tetragonal Li2AgPS4 (I-42m), [100], [001] shear strain component = +2.25% / PET-OMat-S (machine-learned potential) (remark: without LO-TO splitting) / top optical phonon: 510 cm-1
orthorhombic Ga2SSe2 (Imm2) / DFT (r2SCAN) (remark: without LO-TO splitting) / top optical phonon: 390 cm-1
Mo2SiGe3 (Cm) / DFT (PBEsol) (remark: without LO-TO splitting) / top optical phonon: 348 cm-1
monoclinic ZnAuPd (Cm) / PET-OMat-S (machine-learned potential) (remark: without LO-TO splitting) / top optical phonon: 180 cm-1
orthorhombic Ti2HfGeO8 (Cmmm) / DFT (PBEsol) (remark: without LO-TO splitting) / top optical phonon: 805 cm-1
tetragonal Hf3Si2 (P4/mbm), (001) plane strained biaxially by -0.5% / PET-OMat-S (machine-learned potential) (remark: without LO-TO splitting) / top optical phonon: 413 cm-1
LiZrBi (P4/nmm), on the lattice of ScZrBi / hybrid DFT (HSE06) (remark: without LO-TO splitting) / top optical phonon: 247 cm-1
Cd3GeN (Pm-3m), on the lattice of Mg3GeN / hybrid DFT (HSE06) (remark: without LO-TO splitting) / top optical phonon: 604 cm-1
orthorhombic TiCdO3 (Cmc21) / DFT (PBEsol) (remark: without LO-TO splitting) / top optical phonon: 694 cm-1; vs lab value: TiCdO3 (R-3): highest zone-centre phonon = 694 cm⁻¹ (powder, Raman spectroscopy)
trigonal Sn2GeS3Se3 (P3m1) / r²SCAN+D3(BJ)-ATM (remark: without LO-TO splitting) / top optical phonon: 344 cm-1
monoclinic ZnAsS3 (C2/m), (001) plane strained biaxially by +1.5% / rVV10 (remark: without LO-TO splitting) / top optical phonon: 372 cm-1
monoclinic ordered Zr0.5Ti0.5Te2 (C2/m), P = 3 GPa / DFT-LDA (remark: without LO-TO splitting) / top optical phonon: 270 cm-1
Zn4SSeTe2 (Cm), +3% uniaxial strain along [010], other dimensions held / DFT (PBEsol) (remark: without LO-TO splitting) / top optical phonon: 290 cm-1
La2SeF2Cl2 (R-3m), +2.4% uniaxial strain along [1-100] / r²SCAN+D3(BJ) (remark: without LO-TO splitting) / top optical phonon: 319 cm-1
monoclinic ordered Ba0.75Sr0.25C2 (C2) / DFT (r2SCAN) (remark: without LO-TO splitting) / top optical phonon: 1903 cm-1
GeBiTe2Se (C2), +0.5% biaxial strain in the (001) plane / rVV10 (remark: without LO-TO splitting) / top optical phonon: 272 cm-1
orthorhombic InGaNAs (Pmn21) / PET-OMat-S (machine-learned potential) (remark: without LO-TO splitting) / top optical phonon: 533 cm-1
rhombohedral ZrCdN2 (R-3m) / DFT-LDA (remark: without LO-TO splitting) / top optical phonon: 598 cm-1
La4Pd3O8 (I4/mmm) / MACE-MPA-0 (machine-learned potential) (remark: without LO-TO splitting) / top optical phonon: 546 cm-1
monoclinic CdNaKO2 (C2/m) / MACE-MPA-0 (machine-learned potential) (remark: without LO-TO splitting) / top optical phonon: 440 cm-1
monoclinic Al5Ag3 (P2/m) / PET-MAD-S 1.6 (machine-learned potential) (remark: without LO-TO splitting) / top optical phonon: 306 cm-1
CdZn3Se3Te (R3m) / DFT (r2SCAN) (remark: without LO-TO splitting) / top optical phonon: 234 cm-1
Pd5Hg (Cmmm) / DFT (PBEsol) (remark: without LO-TO splitting) / top optical phonon: 207 cm-1
Ga3AlPAs3 (R3m), at 4 GPa / MACE-MPA-0 (machine-learned potential) (remark: without LO-TO splitting) / top optical phonon: 364 cm-1
cubic NbK3Se4 (I-43m) / DFT (PBEsol) (remark: without LO-TO splitting) / top optical phonon: 304 cm-1
trigonal Mg2NaCsSb2 (P-3m1), fixed CsNaCd2Sb2 cell / hybrid DFT (HSE06) (remark: without LO-TO splitting) / top optical phonon: 262 cm-1
monoclinic Mg3CaSe4 (Cm), P = 3 GPa / DFT (PBEsol) (remark: without LO-TO splitting) / top optical phonon: 328 cm-1
monoclinic Al3GaPSb3 (Cm) / PET-OMat-S (machine-learned potential) (remark: without LO-TO splitting) / top optical phonon: 393 cm-1
hexagonal BN (P-6m2), -4.5% uniaxial deformation along [1-100] / rev-vdW-DF2 (remark: without LO-TO splitting) / top optical phonon: 1466 cm-1; vs lab value: unstrained BN (hexagonal, AA' stacking, P63/mmc): highest zone-centre phonon = 1367 cm⁻¹ (infrared spectroscopy)
orthorhombic HgCd2Mg2Te5 (Imm2), (100) plane strained biaxially by +0.8% / DFT (PBEsol) (remark: without LO-TO splitting) / top optical phonon: 246 cm-1
orthorhombic CdCu2SiS2Te2 (Fmm2), P = 2 GPa / MACE-MPA-0 (machine-learned potential) (remark: without LO-TO splitting) / top optical phonon: 417 cm-1
GaAl3N4 (P-43m), at 20 GPa / DFT (r2SCAN) (remark: without LO-TO splitting) / top optical phonon: 797 cm-1